First-principles data

## CSi₃O₈ (P3m1)
revTPSS results
remark: doubtful: it includes the strain energy of another functional's geometry
E_f: -2.18 eV atom⁻¹

## YInGa₂Al₂P₆ (Cm), under biaxial strain of -1.6% in the (010) plane
HSE06@PBE results
calculated minimum direct energy gap: 2.018 eV

## ordered Ga₀.₅Al₀.₅As₀.₅Sb₀.₅ (P3m1)
PET-MAD-S 1.6 (machine-learned potential) results
E_f: -0.36 eV atom⁻¹

## ordered W₀.₅Mo₀.₅Se₂ (P6̄m2), +1.5% equibiaxial strain in (0001), other strain components zero
PBE+D3(BJ) results
lowest optical phonon frequency at Γ (imaginary shown as negative): 26.15 cm-1

## CdIn₂GeO₆ (P6̄m2)
WC results
density of states within about 0.2 eV of the Fermi energy: 0.082 states/eV per atom

## In3Sn (Cmmm), -1.5% biaxial strain in the (010) plane
LDA results
remark: without LO-TO splitting
highest-frequency Γ mode without LO–TO splitting: 123 cm-1

## B2 ScRu (Pm-3m)
PBEsol results
density of states within about 0.2 eV of the Fermi energy: 0.902 states/eV per atom
average Fermi velocity: 5.301 10⁵ m/s
melting point: 1858 K
measured: melting point 2210 °C (CsCl type)

## TaPt₂Te₆ (C2/m)
LDA results
density of states within about 0.2 eV of the Fermi energy: 0.516 states/eV per atom

## PdTe2 (P-3m1), -0.8% biaxial strain in the (0001) plane
PBE results
calculated electronic band gap: 0.00 eV
measured: unstrained PdTe2 (P-3m1): band gap 0 eV (a metal, no gap)

## Sc₂YN₃ (P3̄m1)
PBE results
crystallographic density D_x: 4.857 g cm⁻³
average nearest-neighbour interatomic distance: 2.311 Å
length of lattice vector a: 3.290 Å
unit-cell edge length c: 8.053 Å
⟨d_NN⟩ (Y site, 6-fold coordination): 2.388 Å

## MnCo₂Ge (Fm3̄m)
r2SCAN results
net magnetic moment μ: 1.26 μB/atom
measured: saturation moment per atom 1.278 μB (saturation magnetisation)

## MnCoNi₂ (Pmm2), under biaxial strain of -4.5% in the (001) plane
LAK results
calculated electronic band gap: 0.00 eV